{"compound": "Mg₃Zn₃S₅Se", "space_group": "#156", "method": "PET-OMat-S (machine-learned potential)", "formation energy from the elements [eV/atom]": -1.09}
{"compound": "tetragonal PbTiO₃", "system": "+0.8% isotropic strain within the (001) plane", "method": "PBEsol", "lattice strain perpendicular to the (001) planes [%]": -1.980}
{"compound": "SnGe9Si6", "space_group": "P3m1", "method": "GFN1-xTB (tight binding)", "computed energy gap [eV]": 0.00}
{"compound": "intermetallic AuIn₄", "space_group": "#12", "system": "-1% isotropic strain within the (100) plane", "method": "PBE", "N(E) within ~0.2 eV of E_F [states/eV per atom]": 0.395}
{"compound": "BaFe₂HfO₆ (barium iron hafnium oxide)", "space_group": "#146", "method": "PBE", "largest local spin magnetic moment μ_spin [Bohr magnetons]": 3.738}
{"compound": "SnTiO₃ (tin titanium oxide)", "space_group": "#148", "method": "PBE", "mean atomic volume [Å^3/atom]": 17.1}
{"compound": "WN (tungsten nitride)", "space_group": "#194", "method": "vdW-DF-cx", "mean atomic volume [Å^3/atom]": 10.1, "measured": "WN (P-6m2): volume = 10.23 Å³/atom (diffraction)"}
{"compound": "HgZnS2", "space_group": "P3m1", "system": "-1.5% uniaxial strain along [11-20]", "method": "PBEsol", "mean atomic volume [Å^3/atom]": 22.1}
{"compound": "Al₂S₃ (aluminum sulfide)", "space_group": "#164", "method": "PET-OMat-S+D3(BJ) (machine-learned potential)", "mean atomic volume [Å^3/atom]": 18.1}
{"compound": "In₂AlAs₃ (indium aluminum arsenide)", "space_group": "#119", "system": "-1.2% isotropic strain within the (110) plane", "method": "PBE", "E(ε) − E(0) [meV per atom]": 2.034, "average in-plane stress (σ_xx + σ_yy)/2 (tensile > 0) [GPa]": -0.999}
{"compound": "Hf₄WC₅ (hafnium tungsten carbide)", "space_group": "#166", "method": "PW91", "N(E) within ~0.2 eV of E_F [states/eV per atom]": 0.205}
{"compound": "TaWSe3Te", "space_group": "P3m1", "method": "rev-vdW-DF2", "N(E) within ~0.2 eV of E_F [states/eV per atom]": 0.607}